DFT results

1. Ca8Te3SeF8 in #12: DFT (PBEsol) (remark: doubtful) harmonic average of the effective mass of holes over crystal directions 0.503 m0
2. Ga2Se2Te in I41md: DFT (LDA) cell volume per atom 27.5 Å³/atom [measured: volume = 28.26 Å³/atom (diffraction)]
3. PdTi in #221, at 16 GPa: HSE03 DOS within ~0.2 eV of E_F 1.004 states/eV per atom, mean carrier speed at the Fermi energy 5.078 10⁵ m/s
4. La3LuCu4Sn2 in #38: SOGGA DOS within ~0.2 eV of E_F 0.606 states/eV per atom
5. BaSn5 in #191: MACE-MPA-0 (machine-learned potential) lowest ω_opt(Γ) (< 0 if imaginary) 38.46 cm^-1
6. Cu4AlGa3Te8 in P1: DFT (r2SCAN) calculated band gap 0.56 eV [measured: CuAl0.25Ga0.75Te2 (alloy, I-42d): band gap = 1.34 eV (nanostructure)]
7. Zr3RhFe2Al3 in #189: MACE-MPA-0 (machine-learned potential) cell volume per atom 16.4 Å³/atom
8. Pu in #70, biaxial ε_∥ = +1.2%, (010) plane: DFT (r2SCAN) (remark: doubtful) lowest ω_opt(Γ) (< 0 if imaginary) 116.7 cm^-1
9. XeF2 in #139, at 4 GPa: MACE-MPA-0+D3(BJ) (machine-learned potential) cell volume per atom 18.7 Å³/atom
10. Ta7Co in Im-3m: PBEsol+DMFT largest long-lived d-shell local moment in the paramagnetic state 0.306 μ_B, largest instantaneous d-shell magnetic moment 1.546 μ_B, quasiparticle mass renormalisation 1.101
11. CeCoNiSb2 in #129, lattice parameters set to CeCoNiAs2 values: DFT (r2SCAN) DOS within ~0.2 eV of E_F 0.532 states/eV per atom
12. Mn2Co3Au3 in Pmmm: DFT (LDA) DOS within ~0.2 eV of E_F 1.111 states/eV per atom, spin polarization near E_F -37.69 %, largest local magnetic moment (spin contribution) 3.219 μ_B
13. MgMo5S8 in #216: r²SCAN+SOC cell volume per atom 18.5 Å³/atom
14. BaAgPO4 in #82: hybrid DFT (HSE06) strong optical absorption onset E_onset at 10 μm⁻¹ 7.172 eV, R(589 nm) 5.130 %, optical constant n at 589 nm 1.586, imaginary part of the refractive index at 589 nm 0.000, optical constant n at 193 nm 1.782, imaginary part of the refractive index at 193 nm 0.100
15. B2PAs in #122: DFT (PBEsol) cell volume per atom 12.5 Å³/atom
16. MnTa2Se4 in #12: BEEF-vdW DOS within ~0.2 eV of E_F 0.409 states/eV per atom, spin polarization near E_F 6.77 %, largest local magnetic moment (spin contribution) 4.003 μ_B
17. NiCu6Al in #123: MACE-MPA-0 (machine-learned potential) stiffness matrix element C44 93.27 GPa, Poisson's ratio (Voigt–Reuss–Hill average) 0.324, aggregate compressional wave velocity V_P 5.078 km/s, transverse sound velocity v_t of the polycrystalline aggregate 2.594 km/s, θ_D from elastic constants 377.4 K
18. V5Se2 in #139, applied [100]–[001] shear of +3%: r²SCAN+D3(BJ) average nearest-neighbor distance 2.529 Å, smallest first-neighbour distance of selenium 2.493 Å, maximum first-shell bond length around selenium 2.628 Å
19. Co5AlCu in #107, biaxial ε_∥ = +1.6%, (001) plane: DFT (PBEsol) magnetic moment 0.93 μB/atom
20. PdAu2AgIn2 in R3m: DFT (r2SCAN) formation energy -0.17 eV atom⁻¹
21. SnO2 in #227, applied [110]–[001] shear of +4.5%: DFT (PBEsol) conduction-band effective mass 0.32 m0 [measured: unstrained SnO2 (P42/mnm): electron mass = 0.3 m_e (density-of-states)]
22. CrMnCo4Al2 in P4/mmm: DFT (r2SCAN) cell volume per atom 11.4 Å³/atom
23. LiCu3 in #221, lattice parameters set to AuCu3 values: OFR2 (remark: doubtful) mean carrier speed at the Fermi energy 7.743 10⁵ m/s
24. Ga6AlN3P4 in #160: PET-OMat-S (machine-learned potential) cell volume per atom 16.7 Å³/atom
25. Hf2S3Te in #156: DFT (LDA) DOS within ~0.2 eV of E_F 0.249 states/eV per atom
26. Na2BaSrB2O6 in C2/m, C2/m order with 60% unlike pairs: AM05 calculated band gap 3.90 eV
27. Nb2Cr3N5 in P-6m2: PET-OMat-S (machine-learned potential) stiffness matrix element C44 133.3 GPa, Poisson's ratio (Voigt–Reuss–Hill average) 0.254, aggregate compressional wave velocity V_P 8.229 km/s, transverse sound velocity v_t of the polycrystalline aggregate 4.727 km/s, θ_D from elastic constants 740.7 K
28. CsKTeSe in P3m1, -1.2% uniaxial strain along [11-20]: DFT (LDA) conduction-band effective mass 0.25 m0
29. Hf2VS4Te2 in #8: HSE06+D3(BJ) magnetic moment 0.20 μB/atom
30. V2CoNiSi2 in P-4m2, -0.5% biaxial strain in the (001) plane: DFT (PBEsol) (remark: doubtful) spin polarization near E_F 19.02 %
31. Lu3AlO6 in #36, biaxial ε_∥ = +1.2%, (100) plane: hybrid DFT (HSE06) calculated E_g (direct) 5.829 eV, energy relative to the unstrained structure 3.494 meV atom⁻¹, mean in-plane stress σ_∥ (positive = tensile) 3.898 GPa
32. Rb4BeAsP in #160, lattice parameters set to Cs4BeAsP values: DFT (PBEsol) harmonic average of the effective mass of holes over crystal directions 1.948 m0